r²SCAN predicts that the strontium bismuth oxide Sr4Bi2O (I4/mmm) has a volume per atom of 31.7 A^3/atom. GGA-PBEsol predicts that half-Heusler ZrNiBi has a volume per atom of 19.8 A^3/atom. LDA predicts that TiTaNi2Al2Si2 (Pmm2) has a volume per atom of 13.2 A^3/atom. GGA-PBEsol predicts that BaCaC2O6 (P21/m) has a volume per atom of 13.1 A^3/atom. In experiments on it, the volume is 13.32 Å³/atom (diffraction).